DFT results

Crystal, Space group, Case, Theory, Remark, Result, measured
ordered ZnS0.5Se0.5, I212121, -, MACE-MPA-0+D3(BJ) (machine-learned potential), -, energy relative to the P-4m2 ordering with 33% unlike pairs -2.465 meV atom⁻¹, -
InGaAlN3, Cm, -, PBEsol, -, bulk modulus B0 173 GPa, -
ordered ZnSe0.25Te0.75, Pm, -, LDA, without LO-TO splitting, highest optical phonon frequency at Γ 218 cm^-1, -
HfWCN, R3m, under 5 GPa, MACE-MPA-0 (machine-learned potential), -, mean atomic volume 10.9 Å³/atom, -
ordered AlAs0.5P0.5, P3m1, "P3m1 ordering, 17% unlike pairs", GFN1-xTB (tight binding), -, mean atomic volume 21.5 Å³/atom, -
L1₁-ordered PtCu, -, under uniaxial strain of -2% in the [0001] direction, PBE, -, density of states N(E) averaged over approximately EF ± 0.2 eV 0.458 states/eV per atom; mean Fermi velocity ⟨vF⟩ 6.926 10⁵ m/s; ΔE vs. the undeformed cell 4.818 meV atom⁻¹; uniaxial stress σ (positive in tension) -5.459 GPa, -
Sr2TiNbO6, P4/mmm, -, PBEsol, -, mean atomic volume 12.4 Å³/atom, -
ScAlSi2O7, C2, -0.75% biaxial strain in the (100) plane, GLLB-SC, doubtful, reciprocal of the direction-averaged inverse hole effective mass 2.902 m_0, -
B2 MgAg, Pm-3m, -, PBE, -, density of states N(E) averaged over approximately EF ± 0.2 eV 0.287 states/eV per atom; mean Fermi velocity ⟨vF⟩ 12.64 10⁵ m/s, -
Ga2B2N3P, Pmm2, -, GW (G0W0 from PBEsol), -, computed direct band gap 2.439 eV, -
ordered InP0.4As0.6, Imm2, "biaxial ε∥ = -0.75%, (010) plane", r²SCAN, -, computed direct band gap 0.413 eV, "InP0.4As0.6 (alloy, F-43m): band gap = 0.79 eV (film, 77 K, photoluminescence)"
LaAgV2O6, P4/mmm, -, WC, -, density of states N(E) averaged over approximately EF ± 0.2 eV 0.326 states/eV per atom; electron spin polarization in an energy window around EF 37.74 %; maximum site-projected spin moment 0.678 Bohr magnetons, -
IF3, Cmc21, -, rev-vdW-DF2, -, a-axis lattice constant 5.309 Å; b-axis length 7.799 Å; cell length c 6.838 Å; calculated density 4.314 g cm⁻³; mean distance to the closest neighbouring atom 2.016 Å; shortest F nearest-neighbour distance 1.945 Å, -
Hf2TiVO8, Cm, -0.75% uniaxial strain along [001], r²SCAN, -, a-axis lattice constant 12.64 Å; b-axis length 3.862 Å; cell length c 6.686 Å; calculated density 6.190 g cm⁻³; mean distance to the closest neighbouring atom 1.889 Å; shortest O nearest-neighbour distance 1.666 Å, -
LiZnAlF6, P312, -, PET-MAD-S 1.6 (machine-learned potential), -, Hill-averaged shear modulus GH 49.94 GPa; VRH Young's modulus 128.2 GPa; elastic stiffness c11 165.8 GPa; elastic stiffness c12 65.85 GPa; elastic stiffness c13 67.82 GPa; elastic stiffness c33 152.3 GPa, -
RbYS2, R-3m, "biaxial ε∥ = +1%, (11-20) plane", PET-OMAD-S (machine-learned potential), -, mean atomic volume 26.8 Å³/atom, "unstrained RbYS2 (R-3m): volume = 26.95 Å³/atom (302 K, diffraction)"
Ag6SnBi, Pmm2, -, PET-MAD-S 1.6 (machine-learned potential), without LO-TO splitting, highest optical phonon frequency at Γ 141 cm^-1, -
rock-salt NaBr, Fm-3m, at 3 GPa, rSCAN, -, reciprocal of the direction-averaged inverse hole effective mass 0.907 m_0, -
Si5C7, Cm, -1% biaxial strain in the (010) plane, r²SCAN, -, a-axis lattice constant 12.57 Å; b-axis length 2.773 Å; cell length c 7.212 Å; calculated density 3.015 g cm⁻³; mean distance to the closest neighbouring atom 1.700 Å; shortest Si nearest-neighbour distance 1.783 Å, -
TaNbSe5, Pm, -, PBEsol, -, density of states N(E) averaged over approximately EF ± 0.2 eV 0.595 states/eV per atom, -
LiTiWO5, Amm2, -, PBE, doubtful, density of states N(E) averaged over approximately EF ± 0.4 eV 0.300 states/eV per atom, -
Na6CS, Pmmm, -, PBEsol, -, mean atomic volume 26.3 Å³/atom, -
AuAg, P63/mmc, -, PBEsol, -, density of states N(E) averaged over approximately EF ± 0.2 eV 0.275 states/eV per atom, -
delta′-NbN, P63/mmc, -0.8% uniaxial strain along [1-100], r²SCAN, -, mean atomic volume 10.8 Å³/atom, unstrained NbN (P63/mmc): volume = 10.55 Å³/atom (diffraction)